First-principles data

tin dioxide (#181)
functional: MACE-MPA-0 (machine-learned potential)
volume: 23 Å³/atom
experimental value: SnO2 (P42/mnm): volume 11.92 Å³/atom (diffraction)

MgS (P63mc)
functional: r2SCAN meta-GGA
a-axis lattice constant: 4.009 Å
lattice constant c: 26.08 Å

B4 magnesium oxide, neutral Mg-site vacancy, supercell of 36 atoms, under magnesium-rich conditions
functional: r2SCAN meta-GGA
defect formation enthalpy ΔHf: 9.4 eV

luzonite Al0.25Ga0.75As (#215)
functional: r2SCAN meta-GGA
enthalpy of formation: -0.5 eV/atom

O3PbV (#99)
functional: DFT (PBEsol)
a-axis lattice constant: 3.751 Å
lattice constant c: 4.741 Å
experimental value: a = 3.8, c = 4.67 Å (tetragonal)

ordered Hf0.5Ti0.5S2 (#15), 2D slab, 1 ML
functional: PBE+D3(BJ)
directional harmonic mean hole mass ⟨1/mh*⟩⁻¹: 0.194 m_e

ZrSiC2 (P63mc), (10-10) surface, 14.3 Å film
functional: DFT (PBEsol)
surface formation energy: 1.0 J/m^2

BiLa2O2 (#139), (1 0 0)-oriented surface, 8.2 Å thick film
functional: RPBE+D3
remark: doubtful: it includes the strain energy of another functional's geometry
surface formation energy: 0.9 J/m^2